Calculated properties

formula	space group	system	observed	theory	remark	highest phonon wavenumber at q = 0 (without LO–TO splitting) [cm⁻¹]
InGaAl2P4	P3m1	+1.5% biaxial strain in the (0001) plane	-	PBEsol	without LO-TO splitting	432
β-molybdenum digermanide	-	(001)-plane biaxial strain: +0.5%	-	PBE	without LO-TO splitting	247
K<sub>2</sub>ScCuI<sub>6</sub>	Fm-3m, #225	-	-	PET-OMat-S (machine-learned potential)	without LO-TO splitting	181
carbon	-	sheet, +1% in-plane uniaxial strain perpendicular to the shortest lattice vector	-	PBE	doubtful: the k-mesh, or the interpolation on it, may be too coarse; without LO-TO splitting	1571
ordered InSe<sub>0.5</sub>S<sub>0.5</sub>	-	sheet	-	PBE	without LO-TO splitting	263
NaGe2N3	Cmc21	-0.75% uniaxial strain along [010]	-	PBE	without LO-TO splitting	867
ordered CuIn<sub>0.5</sub>Ga<sub>0.5</sub>O<sub>2</sub>	P2/m, #10	-	-	PBEsol	without LO-TO splitting	679
tetragonal NbHfPb2O6	#99	-	-	MACE-MPA-0 (machine-learned potential)	without LO-TO splitting	592
ScYGaN3	P3m1	-	-	PBEsol	without LO-TO splitting	612
Zn<sub>2</sub>InAlO<sub>5</sub>	P6<sub>3</sub>/mmc, #194	(0001)-plane biaxial strain: +1%	-	PBEsol	without LO-TO splitting	726
TiRuO<sub>3</sub>	Cc, #9	-	-	SevenNet-l3i5 (machine-learned potential)	without LO-TO splitting	607
YRh<sub>2</sub>Si<sub>2</sub>	I4/mmm, #139	at 4 GPa	-	r2SCAN	without LO-TO splitting	470
platinum(IV) sulfide	P-3m1, #164	+1% [1-100] uniaxial strain	PtS2 (P-3m1): highest zone-centre phonon 343 cm⁻¹ (film, Raman)	optB88-vdW	without LO-TO splitting	336
BaSnZrNbO<sub>6</sub>	P4mm, #99	-	-	SevenNet-0 (machine-learned potential)	without LO-TO splitting	604
ordered GaTe<sub>0.5</sub>Se<sub>0.5</sub>	P-3m1, #164	+1.5% [1-100] uniaxial strain	-	PBE+D3(BJ)	without LO-TO splitting	291
wurtzite gallium(III) arsenide	-	(0001)-plane biaxial strain: +1.5%	GaAs (P63mc): highest zone-centre phonon 267 cm⁻¹ (nanostructure, Raman scattering at room temperature)	PBE	without LO-TO splitting	245
cubic potassium tantalum oxide	-	(111)-plane biaxial strain: +1.6%	unstrained KTaO3 (Pm-3m): highest zone-centre phonon 546 cm⁻¹ (single crystal, 300 K, hyper-Raman scattering)	r2SCAN	without LO-TO splitting	518
InGaAlSb<sub>3</sub>	P3m1, #156	-	-	PBEsol	without LO-TO splitting	313
InAl<sub>2</sub>P<sub>3</sub>	P3m1, #156	at 2 GPa	-	PBE	without LO-TO splitting	442
LuBiO<sub>3</sub>	I4/mcm, #140	-	-	MACE-MPA-0 (machine-learned potential)	without LO-TO splitting	845
alpha-tungstic oxide	P4/nmm, #129	(001)-plane biaxial strain: -1%	-	PBEsol	without LO-TO splitting	1071
ordered Mg<sub>1.5</sub>Cd<sub>1.5</sub>Sb<sub>2</sub>	P-42m, #111	-	-	PBEsol	without LO-TO splitting	258
TlCaCl3	Pm-3m	-	-	PBE	without LO-TO splitting	266
ordered Hg<sub>0.5</sub>Zn<sub>0.5</sub>Se	R3m, #160	(0001)-plane biaxial strain: +2%	-	PBEsol	without LO-TO splitting	208